First-principles data

When Ni2CrSe4 (space group C2/m) is calculated with r²SCAN, the max. atomic moment is 2.78 Bohr magnetons, the μ_0M is 0.00 T and the magnitude of the spin polarisation of the Fermi-level density of states is 0.00 %.
We ran r2SCAN+rVV10 on Ba3CaZn2 (space group P4mm) (remark: the magnetic order is undecided) and found that its max. atomic moment is 0.05 Bohr magnetons, its μ_0M is 0.01 T and its magnitude of the spin polarisation of the Fermi-level density of states is 10 %.
We ran r²SCAN on VFe2B4 (space group Immm) and found that its max. atomic moment is 2.15 Bohr magnetons, its μ_0M is 0.00 T, its magnitude of the spin polarisation of the Fermi-level density of states is 0.00 % and its ferromagnetic stabilization energy relative to the lowest competing magnetic order is -21 meV per magnetic atom.
We ran r2SCAN+U on monoclinic Fe₂(SO₄)₃ and found that its max. atomic moment is 4.06 Bohr magnetons, its μ_0M is 0.00 T and its ferromagnetic stabilization energy relative to the lowest competing magnetic order is -16 meV per magnetic atom. In experiments on Fe2(SO4)3 (P21/c), the ordered moment is 4.52 μB (monoclinic, for Fe, neutron diffraction).
When Co₂Te₃O₈ (space group No. 15) is calculated with r2SCAN+rVV10, the max. atomic moment is 2.51 Bohr magnetons, the μ_0M is 0.00 T and the ferromagnetic stabilization energy relative to the lowest competing magnetic order is -29 meV per magnetic atom.
When Fe₅Al₆ (space group No. 71) is calculated with r²SCAN, the max. atomic moment is 2.47 Bohr magnetons, the μ_0M is 0.00 T, the magnitude of the spin polarisation of the Fermi-level density of states is 0.00 % and the ferromagnetic stabilization energy relative to the lowest competing magnetic order is -16 meV per magnetic atom.
When Fe₃Pd₈ (space group No. 65) is calculated with r²SCAN, the max. atomic moment is 3.57 Bohr magnetons, the μ_0M is 0.95 T, the magnitude of the spin polarisation of the Fermi-level density of states is 51 % and the ferromagnetic stabilization energy relative to the lowest competing magnetic order is 26 meV per magnetic atom.
When Cr3VO6 (space group R3) is calculated with r2SCAN+U, the max. atomic moment is 2.41 Bohr magnetons, the μ_0M is 0.12 T and the ferromagnetic stabilization energy relative to the lowest competing magnetic order is -31 meV per magnetic atom.
We ran r²SCAN on CoPt3 (space group Pm-3m) and found that its max. atomic moment is 2.30 Bohr magnetons, its μ_0M is 0.62 T, its magnitude of the spin polarisation of the Fermi-level density of states is 8 % and its ferromagnetic stabilization energy relative to the lowest competing magnetic order is 50 meV per magnetic atom. When it is measured, the ordered moment is 1.64 μB (for Co, polarized neutron diffraction) and the saturation magnetisation is 0.377 T.
We ran r2SCAN+U+rVV10 on CuC₂S₂O₆F₆ (space group No. 2) and found that its max. atomic moment is 0.78 Bohr magnetons, its μ_0M is 0.00 T and its ferromagnetic stabilization energy relative to the lowest competing magnetic order is -4 meV per magnetic atom.
We ran r²SCAN on Cu16Ga15RuSe24S8 (space group P1) and found that its max. atomic moment is 0.51 Bohr magnetons, its μ_0M is 0.00 T and its ferromagnetic stabilization energy relative to the lowest competing magnetic order is -4 meV per magnetic atom.
When Na₈Tl₇PbNi₈F₄₈ (space group No. 149) is calculated with HSE (remark: the magnetic order is undecided), the max. atomic moment is 1.77 Bohr magnetons, the μ_0M is 0.01 T and the ferromagnetic stabilization energy relative to the lowest competing magnetic order is 0.0 meV per magnetic atom.
When CeRhZn₂ (space group No. 63) is calculated with r²SCAN (remark: the magnetic order is undecided), the max. atomic moment is 0.37 Bohr magnetons, the μ_0M is 0.00 T, the magnitude of the spin polarisation of the Fermi-level density of states is 0.00 % and the ferromagnetic stabilization energy relative to the lowest competing magnetic order is -4 meV per magnetic atom.
When UTaO₅ (space group No. 17) is calculated with r²SCAN, the max. atomic moment is 0.86 Bohr magnetons, the μ_0M is 0.00 T and the ferromagnetic stabilization energy relative to the lowest competing magnetic order is -10 meV per magnetic atom.
We ran r2SCAN+U on Li₂Ni₃SnO₈ (space group No. 12) and found that its max. atomic moment is 0.98 Bohr magnetons, its μ_0M is 0.16 T and its ferromagnetic stabilization energy relative to the lowest competing magnetic order is 4 meV per magnetic atom.
When FeCo₃Al₂ (space group No. 164) is calculated with r²SCAN, the max. atomic moment is 2.90 Bohr magnetons, the μ_0M is 0.88 T, the magnitude of the spin polarisation of the Fermi-level density of states is 28 % and the ferromagnetic stabilization energy relative to the lowest competing magnetic order is 59 meV per magnetic atom.
When CrTaO₄ (space group No. 109) is calculated with r²SCAN, the max. atomic moment is 2.40 Bohr magnetons, the μ_0M is 0.00 T and the ferromagnetic stabilization energy relative to the lowest competing magnetic order is -3 meV per magnetic atom.
We ran r²SCAN on CaCoGe2O6 (space group C2/c) and found that its max. atomic moment is 2.57 Bohr magnetons, its μ_0M is 0.00 T and its ferromagnetic stabilization energy relative to the lowest competing magnetic order is -5 meV per magnetic atom. Experiment gives it an ordered moment of 3.28 μB (for Co, 1.4 K, neutron powder diffraction).
We ran HSE on La₂FeO₅ (space group No. 14) and found that its max. atomic moment is 3.06 Bohr magnetons, its μ_0M is 0.00 T and its ferromagnetic stabilization energy relative to the lowest competing magnetic order is -2 meV per magnetic atom.
We ran r2SCAN+U on BaCo₃(P₂O₇)₂ (space group No. 14) and found that its max. atomic moment is 2.64 Bohr magnetons, its μ_0M is 0.00 T and its ferromagnetic stabilization energy relative to the lowest competing magnetic order is -2 meV per magnetic atom.
We ran r2SCAN+U on Co₂As₂O₅ (space group No. 56) (remark: the magnetic order is undecided) and found that its max. atomic moment is 2.60 Bohr magnetons, its μ_0M is 0.00 T and its ferromagnetic stabilization energy relative to the lowest competing magnetic order is -1 meV per magnetic atom.
We ran r2SCAN+rVV10 on MnAsSe₃ (space group No. 12) and found that its max. atomic moment is 4.38 Bohr magnetons, its μ_0M is 0.00 T and its ferromagnetic stabilization energy relative to the lowest competing magnetic order is -41 meV per magnetic atom.
We ran r²SCAN on Y₆OsO₁₂ (space group No. 148) (remark: the magnetic order is undecided) and found that its max. atomic moment is 0.90 Bohr magnetons, its μ_0M is 0.00 T and its ferromagnetic stabilization energy relative to the lowest competing magnetic order is 0.0 meV per magnetic atom.
When Ca23PtHf4O32 (space group Cmmm) is calculated with r²SCAN, the max. atomic moment is 1.24 Bohr magnetons, the μ_0M is 0.00 T and the ferromagnetic stabilization energy relative to the lowest competing magnetic order is -6 meV per magnetic atom.